Computed values

When CaZrWO$_{6}$ (#149) is calculated with BEEF-vdW, the elastic constant C33 is 98.90 GPa, the elastic constant C44 is 36.21 GPa, the Poisson's ratio (Hill average) is 0.291, the longitudinal speed of sound in a polycrystal is 5.426 km/s, the transverse speed of sound in a polycrystal is 2.945 km/s and the elastic Debye temperature is 405.6 K. We ran r²SCAN on Sr$_{2}$CuF$_{6}$ (#64) (+1% [100] uniaxial strain, lateral dimensions fixed) and found that its mean distance to the nearest neighbour is 2.156 Å, its shortest distance from Cu to its first shell of neighbours is 1.897 Å and its longest distance from Cu to its first shell of neighbours is 1.897 Å. When GeSe (#194) is calculated with PBEsol, the volume is 21.9 Å³/atom. As measured, GeSe (Pnma) has a volume of 22.57 Å³/atom (diffraction). We ran r²SCAN on TaSnSe$_{2}$ (#194) and found that its lattice constant a is 3.435 Å, its lattice constant c is 18.47 Å, its density is 8.052 g/cm³ and its mean distance to the nearest neighbour is 2.679 Å. Experiment gives it a = 3.42, c = 18.38 Å (powder X-ray diffraction). When LiNbO3-type ZnGeO3 (R3c) is calculated with TPSSh, the theoretical smallest direct gap is 2.958 eV. We ran PBEsol on CrIr2Zn (P4/mmm) and found that its volume is 13.2 Å³/atom. When Ga7N2P5 (I-4m2) is calculated with HSE06, the theoretical band gap is 1.24 eV. When SrAgSn (#187) is calculated with MACE-MPA-0 (machine-learned potential), the energy of formation is -0.52 eV/atom. When SrPb$_{5}$Te$_{6}$ (#12) ((001) in-plane biaxial strain of +1.5%) is calculated with r²SCAN, the mean electron mass is 0.20 m_e. We ran HSE06 on MnNiCu5 (Cm) (remark: not the ground state) and found that its theoretical band gap is 0.00 eV. When Cu$_{12}$In$_{3}$Sn (#123) is calculated with HSEsol, the density of states within about 0.4 eV of the Fermi level is 0.232 states/eV per atom. When TaIrSi (#62) is calculated with MS1, the energy of formation is -0.75 eV/atom. When nevskite (BiSe) (P-3m1) (+1.5% uniaxial strain along [1-100]) is calculated with LDA, the theoretical band gap is 0.00 eV. When C$_{6}$H$_{4}$Br$_{2}$O$_{2}$Se (#7) (at p = 1 GPa) is calculated with r²SCAN+D3(BJ)-ATM, the theoretical smallest direct gap is 3.180 eV. We ran BEEF-vdW on MnAu$_{4}$Mg$_{3}$ (#139) and found that its energy of formation is -0.45 eV/atom. We ran vdW-DF-C09 on Hf$_{3}$Sn$_{2}$Se$_{7}$Te$_{3}$ (#156) (remark: doubtful: it includes the strain energy of another functional's geometry) and found that its energy of formation is -0.83 eV/atom. When simple hexagonal Ge is calculated with rSCAN, the density of states within about 0.2 eV of the Fermi level is 0.382 states/eV per atom and the mean Fermi velocity is 15.81 10⁵ m/s. We ran GW (G₀W₀@r²SCAN) on Al$_{3}$B$_{2}$As$_{4}$Sb (#8) and found that its theoretical smallest direct gap is 1.691 eV. We ran r²SCAN on Pt$_{3}$Ni$_{4}$Ge$_{4}$ (#156) and found that its volume is 14.2 Å³/atom. We ran PBEsol+SOC on CoNi$_{4}$Al$_{5}$ (#156) and found that its density of states within about 0.2 eV of the Fermi level is 0.697 states/eV per atom, its largest spin moment on one atom is 1.068 μB and its largest orbital moment on one atom, in size is 0.067 μB. When CBr3F (Pnma) (at 6 GPa) is calculated with rVV10 (remark: doubtful), the mean electron mass is 1.06 m_e. We ran MS-PBEl on MgBe2S3 (Cc) and found that its median energy of the optical transitions is 7.772 eV. When Zn$_{5}$SeTe$_{4}$ (#119) is calculated with HSE06, the volume is 27.8 Å³/atom. When SrHgIn$_{3}$ (#107) is calculated with HSE06, the theoretical band gap is 0.00 eV.